Calculated properties

formula	space group	system	method	remark	calculated bandgap [eV]	experimental value
Bi$_2$Y$_2$Ba$_2$S(100)	I4/mmm	5.2 Å film	rev-vdW-DF2	-	0.00	-
K$_2$S$_3$(100)	Cmc2$_1$	14.3 Å film	DFT-LDA	-	1.28	-
MnMg$_3$O$_4$(100)	I4/mmm	10.6 Å film	PBEsol+DMFT	not the ground state	2.96	-
Cu$_2$MnRb$_2$Te$_4$(001)	C2/m	9.6 Å film	DFT (PBEsol)	-	0.00	-
Zn$_2$BaGe$_2$O$_7$	Cmcm	-	HSE06 hybrid DFT	-	4.62	-
In$_3$K$_2$	I4/mmm	-	r2SCANh+SOC	-	0.72	-
Cu$_8$La$_4$As$_5$P	C2	-	HSE06 hybrid DFT	-	0.00	-
Ru$_3$TiP$_2$(010)	Pmc2$_1$	13.6 Å film	r2SCAN+D3(BJ)-ATM	-	0.00	-
Ta5Ru	P4/mmm	(110) surface, 9.1 Å film	MS-PBEl	-	0.00	-
ReCsCl$_6$	R-3	-	DFT (PBEsol)	-	0.00	-
Bi$_2$HgRb$_2$Cs$_2$	R-3m	-	DD-RSH-CAM	-	1.23	-
Li2O	Pnma	-	r2SCAN+rVV10	-	6.55	Li2O (Fm-3m): band gap 8.0 eV
Ti$_6$NO$_2$	P-31m	-	r2SCAN-L	-	0.00	-
AgNb$_2$F$_{12}$	P-1	2D form, 2 layers	HSE06+D3(BJ)	-	0.00	-
Co$_3$Si	Pmmn	-	HSE06 hybrid DFT	-	0.00	Co3Si (phase not stated): band gap 0 eV (metallic, no gap)
ZnCu$_2$Au	I-4m2	-	HSEsol	-	0.00	-